Computed values

According to DFT-PBEsol, Mo2RuCo (space group P3m1) has a volume of 13.7 Å³ per atom.

According to DFT-PBE, GeWO5 (space group Amm2) has a density of 6.253 g/cm³, a mean distance to the nearest neighbour of 1.871 Å, a lattice constant a of 3.727 Å, a lattice constant b of 3.756 Å, a lattice constant c of 12.77 Å and a mean distance from the Ge site to its 5 nearest neighbours of 1.911 Å.

According to DFT-PBE, Ga4Sb3P (space group P-43m) has a volume of 27.6 Å³ per atom.

According to rigid-ion Morse (force field), Zr3SrBa2O9 (space group P-3m1) (remark: without LO-TO splitting) has a top optical phonon of 930 cm⁻¹.

At the TPSS level, MoNbN2 (space group P-3m1) shows a density of states within about 0.2 eV of the Fermi level of 0.382 states/eV per atom and a mean Fermi velocity of 6.207 10⁵ m/s.

At the DFT-PBE level, SnGeHf2O8 (space group Cmm2) shows a volume of 12.0 Å³ per atom.

Experiment gives CuAlO2 (R-3m) a bulk modulus of 200 GPa (high-pressure X-ray diffraction). At the MACE-MPA-0 (machine-learned potential) level, CuAlO2 (space group P3m1) shows a bulk modulus of 92 GPa.

According to DFT-PBE, Zn2CdO3 (space group Cmc21) (+3% biaxial strain in the (001) plane, other dimensions held) has a mean distance to the nearest neighbour of 2.078 Å, a shortest distance from O to its first shell of neighbours of 2.038 Å and a longest distance from O to its first shell of neighbours of 2.294 Å.

As measured, Hf3N4 (amorphous) has a static permittivity of 30 (film, grown by atomic layer deposition). According to DFT-PBEsol, Hf3N4 (space group I-43d) has a static permittivity of 13.8.

As measured, Pb2MoO5 (C2/m) has a volume of 16.98 Å³/atom (diffraction). At the DFT-PBE level, Pb2MoO5 (space group C2/m) shows a volume of 18.7 Å³ per atom.

At the DFT-PBEsol level, Ga2AsCl (space group Pmn21) (-2% isotropic strain within the (001) plane) shows a lattice constant a of 3.866 Å, a lattice constant b of 5.594 Å, a lattice constant c of 9.420 Å, a density of 4.072 g/cm³, a mean distance to the nearest neighbour of 2.423 Å and a shortest distance from Cl to its first shell of neighbours of 2.506 Å.

According to DFT-PBEsol, a 2D slab of ordered Hf0.5Zr0.5Se2 has a hole mass (harmonic mean over directions) of 0.161 m_e.

At the DFT (LDA) level, AlGa2In3P6 (space group Cm) (+2.25% isotropic strain within the (001) plane) shows a mean electron mass of 0.10 electron masses.

As measured, GaN (P63mc) has a volume of 11.52 Å³/atom (diffraction). At the GFN1-xTB (tight binding) level, GaN (space group P-6m2) shows a volume of 11.7 Å³ per atom.

At the PET-OMat-S (machine-learned potential) level, Fe2CoNi (space group Pmmm) (+2% biaxial strain in the (001) plane) shows a volume of 11.2 Å³ per atom.

At the DFT-PBEsol level, AlGaInSb3 (space group Imm2) (uniaxial [001] strain of -1%) shows a volume of 30.6 Å³ per atom.

At the MACE-MPA-0 (machine-learned potential) level, cubic PbKCl3 shows an energy of formation of -1.54 eV per atom.

At the DFT-PBE level, ZnCoO2 (space group Cm) (remark: doubtful: it includes the strain energy of another functional's geometry) shows an energy of formation of -1.07 eV per atom.

At the PET-OMat-S (machine-learned potential) level, NbSi3C2Ge2 (space group P3m1) (P = 4 GPa) shows a volume of 14.3 Å³ per atom.

At the DFT-HSE06 level, ZnPbS2 (space group R-3m) (P = 4 GPa) shows a calculated smallest direct gap of 1.538 eV.

At the DFT-PBEsol level, PbNaAs (space group P42/mmc) shows a density of 5.610 g/cm³, a mean distance to the nearest neighbour of 2.780 Å, a lattice constant a of 5.246 Å, a lattice constant c of 6.564 Å and a mean distance from the Na site to its 2 nearest neighbours of 2.623 Å.

According to DFT-PBEsol, Mo2W5Ta (space group Pm) (+2% (010) biaxial strain, out-of-plane dimension fixed) (remark: doubtful) has an energy relative to the unstrained cell of 25.34 meV/atom.

At the B3PW91 level, ordered Cd0.5Hg0.5Te (space group P3m1) shows a calculated band gap of 0.96 eV.

At the revPBE level, AlPtW6 (space group Pm-3) shows a density of states within about 0.2 eV of the Fermi level of 0.435 states/eV per atom.